We ran r2SCAN+rVV10 on CsHgScI6 (C2) and found that its Hg quadrupolar coupling magnitude is 258 MHz and its highest-frequency Hg NQR line is 132 MHz.

When a P vacancy defect (Vac_P) in pyrite-type PtP2 (No. 205) is calculated with HSE06 hybrid DFT, the transition level ε(+1/0) measured from the VBM is 0.48 eV, the transition level ε(+1/0) measured down from the CBM is 1.20 eV, the transition level ε(0/-1) measured from the VBM is 0.83 eV, the transition level ε(0/-1) measured down from the CBM is 0.86 eV, the transition level ε(-1/-2) measured from the VBM is 1.06 eV and the transition level ε(-1/-2) measured down from the CBM is 0.63 eV.

When Bi2O2S (No. 58) is calculated with HSE06 with spin–orbit coupling, the a-axis electrical conductivity per relaxation time σ/τ of the undoped material at 600 K is 4.7e-05 ×10¹⁸ per Ω m s, the intrinsic electrical conductivity in the b direction divided by the relaxation time at 600 K is 1.8e-05 ×10¹⁸ per Ω m s and the ratio of c-axis electrical conductivity to relaxation time at 600 K without doping is 5.2e-05 ×10¹⁸ per Ω m s.

When Sr2P7Br (P213) is calculated with r2SCAN meta-GGA, the square root of the per-axis mean-square displacement (MSD) of Sr at 0 K is 0.055 Å, the square root of the per-axis mean-square displacement (MSD) of P at 0 K is 0.054 Å and the square root of the per-axis mean-square displacement (MSD) of Br at 0 K is 0.064 Å.

When NiCo3Cr8S16 (No. 25) is calculated with r2SCAN meta-GGA, the magnetization is 0.31 T.

When the 197Au Mössbauer spectrum of MgAg2Au (P4/mmm) is calculated with r2SCAN meta-GGA, the quadrupole splitting ΔE_Q of Au is -0.91 mm/s, the principal component of the electric field gradient at the gold site is -8.58 ×10²¹ V/m² and the asymmetry parameter of the electric field gradient at Au is 0.00.

We ran r2SCAN+rVV10 on Ag2CdSiTe2Se2 (No. 5) and found that its square root of the per-axis mean-square displacement (MSD) of Ag at 298 K is 0.211 Å, its square root of the per-axis mean-square displacement (MSD) of Cd at 298 K is 0.164 Å, its square root of the per-axis mean-square displacement (MSD) of Si at 298 K is 0.113 Å, its square root of the per-axis mean-square displacement (MSD) of Te at 298 K is 0.149 Å and its square root of the per-axis mean-square displacement (MSD) of Se at 298 K is 0.142 Å.

When Y2CuAl7 (No. 99) is calculated with r2SCAN meta-GGA, the ⟨q_Bader⟩(Al) is 0.03 e.

We ran r2SCAN with spin–orbit coupling on ScCrPd4Ga2 (P4/mmm) and found that its magnetocrystalline anisotropy K is -0.20 MJ/m³ and its magnetocrystalline anisotropy energy is -0.15 meV per magnetic atom.

When Ca4MgAu (C2/c) is calculated with r2SCAN meta-GGA, the principal component of the electric field gradient at the gold site is 5.12 ×10²¹ V/m² and the asymmetry parameter of the electric field gradient at Au is 0.41.

We ran revPBE on α-GeTe and found that its bulk modulus is 26 GPa. Experimentally, it has a bulk modulus of 36.7 GPa (resonant ultrasound spectroscopy at room temperature).

When recoil-free γ-ray resonance absorption by iridium-193 in Ti4MnIr (No. 123) is calculated with r2SCAN meta-GGA, the quadrupole splitting ΔE_Q of Ir is -1.93 mm/s, the principal component of the electric field gradient at the iridium site is -12.5 ×10²¹ V/m² and the asymmetry parameter of the electric field gradient at Ir is 0.00.

When recoil-free γ-ray resonance absorption by gold-197 in BaAgAu2Sn (No. 119) is calculated with r2SCAN meta-GGA, the quadrupole splitting ΔE_Q of Au is 2.36 mm/s, the principal component of the electric field gradient at the gold site is 19.9 ×10²¹ V/m² and the asymmetry parameter of the electric field gradient at Au is 0.86.

When RhPt2Ge4 (No. 166) is calculated with r2SCAN meta-GGA, the principal component of the electric field gradient at the platinum site is -12.6 ×10²¹ V/m² and the asymmetry parameter of the electric field gradient at Pt is 0.00.

We ran r2SCAN+rVV10 on C16H12FeO2Se (P-1) and found that its ⟨q_Bader⟩(H) is 0.05 e.

When a Ba-on-Bi antisite (Ba_Bi) in BaBi2B4O10 (No. 14) (4e site at (0.27, 0.65, 0.63), most favorable growth conditions for the defect) is calculated with r2SCAN with HSE06 band edges (remark: further charges may be stable), the defect formation energy at mid-gap is 0.25 eV.

We ran r2SCAN with HSE06 band edges on a C substitutional on O (C_O) in K6Si2O7 (No. 14) (crystallographic site 2a located at 0, 0, 0) and found that its transition level ε(+2/+1) measured from the VBM is 0.71 eV.

We ran r2SCAN+rVV10 on Rb2CuHgCl5 (No. 36) and found that its Hg quadrupolar coupling magnitude is 147 MHz and its highest-frequency Hg NQR line is 77.0 MHz.

We ran r2SCAN meta-GGA on Al2CS (P-4m2) (remark: signs depend on the cell's orientation) and found that its electronic part of the linear electro-optic coefficient r51 is -0.80 pm/V and its electronic part of the linear electro-optic coefficient r13 is -0.83 pm/V.

When GaSb/In0.4375Al0.375Ga0.1875As0.4375Sb0.5625, strained to GaSb (001) is calculated with HSE06 with spin–orbit coupling, the conduction band offset (In0.4375Al0.375Ga0.1875As0.4375Sb0.5625 relative to GaSb) is -0.086 eV.

We ran r2SCAN meta-GGA on PtPb4 on InAlAs2(001) and found that its interfacial energy γ is 0.84 J/m2.

We ran r2SCAN with spin–orbit coupling on VWAs4 (No. 8) and found that its magnetocrystalline anisotropy K is 0.13 MJ/m³ and its magnetocrystalline anisotropy energy is 0.082 meV per magnetic atom.

When WFeRuIr (Pmmm) is calculated with r2SCAN with spin–orbit coupling, the magnetocrystalline anisotropy K is 0.27 MJ/m³ and the magnetocrystalline anisotropy energy is 0.092 meV per magnetic atom.

When V3MnRu2 (No. 123) is calculated with r2SCAN with spin–orbit coupling, the magnetocrystalline anisotropy K is -0.40 MJ/m³ and the magnetocrystalline anisotropy energy is -0.050 meV per magnetic atom.